Calculated properties

NdIr2 (space group #227) by SCAN -> heat of formation -0.8 eV per atom [expt.: formation enthalpy -203 kJ/mol, or -0.701 eV per atom (give or take 0.016, by direct synthesis calorimetry)]